Calculated properties

SevenNet-0 (machine-learned potential) gives Mg2CdZnSe4 in P4/mmm a cell volume per atom of 21.5 A^3/atom.
PET-OMat-S (machine-learned potential) predicts that Mn2GaAl2Pb in P4mm has a single-crystal elastic constant C44 of 33.01 GPa.
r2SCAN predicts that Al3As2Sb in P3m1 has a hole eff. mass (directional harmonic avg.) of 0.257 m_e.
PBEsol predicts that Ti in Im-3m has a density of states within about 0.2 eV of the Fermi energy of 2.145 states/eV per atom, a mean Fermi velocity ⟨v_F⟩ of 3.133 10⁵ m/s and an E − E_hcp of 101.6 meV/atom.
r2SCAN predicts that scandium nitride in Fm-3m (in the NbN lattice) has a calculated bandgap energy of 0.26 eV. Experimentally, unstrained ScN (rock salt, Fm-3m) has a band gap of 1.2 eV (ARPES).
PBEsol0 predicts that Pb2TiSnO6 in P4mm (+2% [110] uniaxial strain) has a calculated bandgap energy of 2.96 eV.
PET-OMAD-S (machine-learned potential) predicts that MgCu2S2Se in P3m1 has a lowest optical phonon frequency at Γ (imaginary shown as negative) of 46.66 cm^-1.
vdW-DF-cx predicts that gallium antimonide has a cell volume per atom of 29.6 A^3/atom.
GFN1-xTB (tight binding) predicts that AlAs in Cmcm (remark: doubtful) has a cell volume per atom of 16.6 A^3/atom. As measured, AlAs (F-43m) has a volume of 22.67 Å³/atom (diffraction).
PBE gives MgCo3Ni3Sn6 in Cmm2 (+1.6% biaxial strain parallel to (001), zero out-of-plane strain) a calculated bandgap energy of 0.00 eV.
PET-OMAD-S (machine-learned potential) predicts that Sn3SeTe2 in I4/mmm has a ΔE_f of -0.33 eV per atom.
PBEsol predicts that TaSbSe5 in Cmcm has a density of states within about 0.4 eV of the Fermi energy of 0.400 states/eV per atom.
PBE predicts that LiCo4PBi2 in P4/mmm (remark: doubtful) has a largest single-site spin moment (m_max) of 0.019 μ_B.
PET-OMat-S (machine-learned potential) predicts that TiZr2TaSi4 in Pmm2 has a ΔE_f of -0.45 eV per atom.
PBE gives brookite titanium dioxide in Pbca (-1% [001] uniaxial strain) a cell volume per atom of 11.0 A^3/atom. Experiment gives unstrained TiO2 (Pbca) a volume of 10.72 Å³/atom (diffraction).
PBEsol predicts that Mg2GeSiO6 in R3 has a hole eff. mass (directional harmonic avg.) of 2.185 m_e, a shear modulus (VRH average) of 110.2 GPa, a polycrystalline Young's modulus (Hill) of 276.1 GPa, a single-crystal elastic constant C11 of 392.1 GPa and a single-crystal elastic constant C12 of 143.0 GPa.